Within r²SCAN, rhombohedral Al2WN4 in R-3 is found to have a r2SCAN full-QHA average linear CTE at 300 K of 0.9 10⁻⁶/K and a fraction of the positive contribution to thermal expansion canceled by modes with negative Grüneisen parameters at 300 K (r2SCAN) of 50 %.
Within Boltzmann equation in PET-MAD, on a structure that the potential relaxed and DFT didn't, monoclinic magnesium metavanadate in C2/m (temperature: 300) is found to have a coherence fraction κ_C/κ_L at 300 K (MLIP, BTE) of 12.45 %, a Γ_4ph/Γ_total of heat-carrying modes (300 K, BTE, ML potential) of 9.1 %, a Λ_50 at 300 K (phonon BTE, MLIP) of 4.8 nm, an a-axis lattice thermal conductivity at 300 K (BTE, machine-learned potential) of 4.05 W/m-K, a bb component of the lattice thermal conductivity tensor at 300 K (BTE with MLIP force constants) of 6.19 W/m-K and a lattice thermal conductivity along the c axis at 300 K (BTE, MLIP) of 3.85 W/m-K.
rhombohedral AgScSe2 in R3m was studied in r2SCAN+rVV10, where its volume equals 23.4 Å³ per atom.
RbPrS2 in R-3m was studied in HSE06, where its HSE06 main Raman peak position in the region above 50 cm⁻¹ equals 201 cm-1, its absolute Raman efficiency of the dominant line above 50 cm⁻¹ at the HSE06 level equals 244.1 10⁻⁹ per cm and steradian, its HSE06 differential Raman cross section per unit volume summed over all non-LO lines above 50 cm⁻¹ equals 283.4 10⁻⁹ per cm and steradian, its integrated intensity of the strongest Raman mode normalized to the total spectral area, calculated with HSE06 equals 86 % and its HSE06 maximum zone-center phonon frequency without the non-analytical term correction equals 255 cm-1.
MgTeBr in P2/m was studied in r2SCAN+rVV10, where its K_0 equals 41 GPa.
Within Boltzmann equation in PET-OMat, on a structure that the potential relaxed and DFT didn't, rhombohedral nickel(II) carbonate in R-3c (temperature: 300) is found to have a coherence fraction κ_C/κ_L at 300 K (MLIP, BTE) of 2.72 %, a Γ_4ph/Γ_total of heat-carrying modes (300 K, BTE, ML potential) of 6.7 %, a Λ_50 at 300 K (phonon BTE, MLIP) of 20.9 nm, an a-axis lattice thermal conductivity at 300 K (BTE, machine-learned potential) of 11.07 W/m-K, a bb component of the lattice thermal conductivity tensor at 300 K (BTE with MLIP force constants) of 11.07 W/m-K and a lattice thermal conductivity along the c axis at 300 K (BTE, MLIP) of 11.26 W/m-K.
monoclinic zinc metasilicate in P21 was studied in HSE06, where its calculated electronic band gap equals 5.49 eV.
Within r2SCAN+rVV10, the (20-1) surface of PbBi2Te4 in C2/c is found to have an E_surf of 0.34 J/m2.
As measured, YS (Fm-3m) has a superconducting temperature of 2.8 K (single crystal, approximate value, low temperature specific heat). Within isotropic Eliashberg theory in r2SCAN, B1 yttrium monosulphide (spin-orbit: if heavy) is found to have an isotropic Eliashberg T_c of 4.4 K.
Cs2RbTa3O6(BO3)2 in Amm2 was studied in r²SCAN, where its formation energy equals -2.81 eV per atom.
Within r²SCAN, the (001) face of orthorhombic NbNiOs in Pnma (non-spin-polarized) is found to have a vacuum work function of 3.70 eV.
Measurements on MnB (Cmcm) find a saturation moment per atom of 0.77 μB (10 K, vibrating-sample magnetometry). MnB in Cmcm was studied in r²SCAN, where its total magnetic moment per atom equals 1.04 μB/atom.
hexagonal ScBeB in P63/mmc was studied in r2SCAN+rVV10, where its formation energy equals -0.41 eV per atom.
SrBiFeTiO6 in R3 was studied in HSE06, on the structure from r2SCAN+U, where its optical permittivity ε_opt equals 5.36.
Within HSE06, monoclinic CsGaP2 in P21/c is found to have a calculated electronic band gap of 2.54 eV.
tetragonal Ba2TaMoO6 in P4/mmm was studied in r²SCAN, where its difference in reflectivity between polarization directions at a wavelength of 633 nm equals 6 points and its color coordinate difference a* − b* equals -78.
SrMgOTe in P63mc was studied in r²SCAN, where its formation energy equals -2.09 eV per atom.
monoclinic Mg3Nb2O8 in C2/m was studied in HSE06, where its calculated E_g^dir equals 6.07 eV.
hexagonal Y2InZrN2 in P63/mmc was studied in GGA-PBEsol, where its crystal density equals 6.62 g/cc, its decomposition energy (negative if stable) equals 53 meV per atom and its DOS at the Fermi level equals 0.28 per eV per atom.
Within r²SCAN, K6AlO3 in P-1 is found to have an intermediate principal plasma energy normalized to the largest of 0.93, a solar-weighted absorptance of a planar surface of 31 %, a light transmittance τ_v of a layer of thickness 10 nm under daylight illumination of 98 %, a plasmonic quality factor −ε_1/ε_2 at 633 nm of 7.27, a reflectivity R(λ = 633 nm) of 87 % and a difference in reflectivity between polarization directions at a wavelength of 633 nm of 6 points.
Within r²SCAN, the (01-15) face of rhombohedral trisodium hexafluoroaluminate in R3 is found to have an E_surf of 0.62 J/m2.
Within r²SCAN, trigonal Rb2Y2Al2OS6 in P-31m is found to have a formation energy of -2.02 eV per atom.
LaP in P63/mmc was studied in strained cells' levels (r2SCAN, without spin-orbit coupling), where its electron deformation potential equals 4.9 eV.
orthorhombic vanadium trifluoride in Cmcm was studied in HSE06, where its calculated electronic band gap equals 3.15 eV.